DFT results

With r2SCAN+D3, we obtain for FeSi-type osmium monosilicide a computed least direct gap of 0.67 eV. In experiments on it, the band gap is 0.34 eV (direct).
Calculations on WAl4 (Cm, #8) with rVV10 yield a lattice constant a of 5.289 Å, a lattice constant b of 17.847 Å, a lattice constant c of 5.249 Å and a cell angle β of 100.00 degrees.
Calculations on rutile magnesium difluoride with PET-MAD (a learned potential that was trained on r2SCAN), at its own relaxed structure and not DFT's yield a volume of 10.8 Å³ per atom. As measured, it has a volume of 10.88 Å³/atom (diffraction).
With r2SCANh, we obtain for PGO (P3, #143) an elastic constant C33 of 85.3 GPa, an elastic constant C44 of 20.8 GPa and an elastic constant C66 of 21.9 GPa. As measured, it has a C33 of 93 GPa (298 K, ultrasonic pulse superposition), a C44 of 22.3 GPa (298 K, ultrasonic) and a C66 of 21.3 GPa (298 K, ultrasonic pulse superposition).
With HSE06, we obtain for fluorite thorium(IV) oxide a lattice constant a of 5.580 Å. When ThO2 (Fm-3m) is measured, a = 5.595 Å (thorianite, fluorite type).
With r2SCANh, we obtain for Mn5Si3-type Zr5Si3 a Debye temperature of 489 K. Experimentally, it has a Debye temperature of 434 K (calorimetric, low-temperature specific heat).
With PBEsol, we obtain for R-phase bismuth iron oxide (remark: in its own antiferromagnetic order) a net moment of 0.00 μB per atom. When BiFeO3 (perovskite) is measured, the saturation moment per atom is 0.01 μB (in a saturating field, 5 K, weak ferromagnetism of canted antiferromagnet, epitaxial film, SQUID magnetometry).
Calculations on 2-manganese tetraphosphide with LAK yield a net moment of 0.00 μB per atom.
With r2SCAN with independent particles and HSE06's gap, we obtain for wurtzite zinc monosulfide (at the r2SCAN geometry) an electronic permittivity of 5.19. In the lab, ZnS (phase not stated) shows an electronic permittivity of 5.2 (optical dielectric constant).
With MS2, we obtain for rock-salt NaF (Fm-3m) a lattice constant a of 4.603 Å. Experimentally, it has a = 4.64 Å (rock salt).
With PET-OMat (a learned potential that was trained on PBE), at its own relaxed structure and not DFT's, we obtain for B1 calcium monosulfide a volume of 23.3 Å³ per atom. As measured, CaS (Fm-3m) has a volume of 23.03 Å³/atom (diffraction).
With HSEsol, we obtain for cubic sodium wolframate a computed least direct gap of 6.69 eV.
With optB88-vdW, we obtain for corundum-type dititanium trioxide (R-3c, #167) a lattice constant a of 5.095 Å and a lattice constant c of 13.915 Å. In the lab, Ti2O3 (R-3c) shows a = 5.148, c = 13.63 Å (corundum type).
With PBE, we obtain for barium diazide (P21/m, #11) a volume of 16.8 Å³ per atom.
Calculations on indium monoantimonide-I with BLYP yield a lattice constant a of 6.785 Å. Experiment gives InSb (F-43m) a = 6.479 Å (zincblende).
Calculations on delta-aluminium oxide hydroxide (Pmn21, #31) with revTPSS yield an isotropic shear modulus of 134 GPa, an isotropic Young's modulus of 317 GPa, an isotropic Poisson's ratio of 0.181, an elastic constant C11 of 409 GPa, an elastic constant C12 of 71.8 GPa and an elastic constant C13 of 101 GPa. As measured, AlO(OH) (Pmn21) has a shear modulus of 145.2 GPa (single crystal, Brillouin scattering).
With LDA, we obtain for c-zirconium(IV) oxide a volume of 10.6 Å³ per atom. In the lab, it shows a volume of 11.34 Å³/atom (diffraction).
With r2SCAN+D4, we obtain for La2Ti2O7 (P21) a volume of 12.6 Å³ per atom. When it is measured, the volume is 12.65 Å³/atom (diffraction).
Calculations on Fe2P-type Pt2Ge (P-62m) with BLYP yield an energy of formation of -0.25 eV per atom.
Calculations on K2ZnSn2Se6 (P4/ncc, #130) with HSE06 yield a volume of 31.7 Å³ per atom. When it is measured, the volume is 29.55 Å³/atom (293 K, diffraction).
With B3LYP, we obtain for lithium aluminium oxide (P41212, #92) an energy of formation of -3.11 eV per atom. In the lab, LiAlO2 (P41212) shows a formation enthalpy of -1188 kJ/mol (298.15 K, isoperibol solution calorimetry).
Calculations on rhombohedral lanthanum aluminium oxide with r2SCAN+D4 yield an isotropic shear modulus of 111 GPa, an isotropic Young's modulus of 283 GPa, an isotropic Poisson's ratio of 0.269, an elastic constant C11 of 358 GPa, an elastic constant C12 of 141 GPa and an elastic constant C13 of 106 GPa. Experiment gives LaAlO3 (R-3c) a C11 of 337 GPa (Brillouin scattering and ultrasound), a C12 of 151 GPa (Brillouin scattering and ultrasound) and a C13 of 93 GPa (Brillouin scattering and ultrasound).
With PBEsol, we obtain for zircon-type LuVO4 (I41/amd) a volume of 12.6 Å³ per atom. Experimentally, LuVO4 (I41/amd) has a volume of 12.80 Å³/atom (298 K, diffraction).
Calculations on Heusler Rh2MnGe with r2SCAN+rVV10 yield a volume of 13.6 Å³ per atom.
Calculations on rock-salt CsF (Fm-3m) with PBE+D3 yield an elastic constant C33 of 44.1 GPa, an elastic constant C44 of 7.5 GPa and an elastic constant C66 of 7.5 GPa. In the lab, it shows a C44 of 7.03 GPa (NaCl structure).
With rev-vdW-DF2, we obtain for hcp technetium a bulk modulus of 311 GPa. Experimentally, it has a bulk modulus of 278 GPa (hcp, polycrystal, 298 K).
With AM05, we obtain for nantokite (copper monochloride) a bulk modulus of 57 GPa. When it is measured, the bulk modulus is 38.1 GPa (powder, high-pressure neutron diffraction).
With PBE+D3, we obtain for Heusler Co2TiGa a lattice constant a of 5.765 Å. As measured, it has a = 5.844 Å (diffraction).
Calculations on Cs2Hg3I8 (Cm, #8) with LAK yield a computed band gap of 2.04 eV.
Calculations on L12 TmIn3 with PBE+D3 yield a volume of 23.6 Å³ per atom. Experiment gives it a volume of 23.53 Å³/atom (diffraction).
With r2SCANh, we obtain for C14 ScMn2 (P63/mmc, #194) a volume of 18.5 Å³ per atom.
Calculations on bismuth copper selenium oxide (P4/nmm, #129) with PBEsol yield a lattice constant a of 3.895 Å and a lattice constant c of 8.897 Å. Experimentally, BiCuOSe (P4/nmm) has a = 3.921, c = 8.913 Å (ZrCuSiAs-type tetragonal, powder, XRD refinement).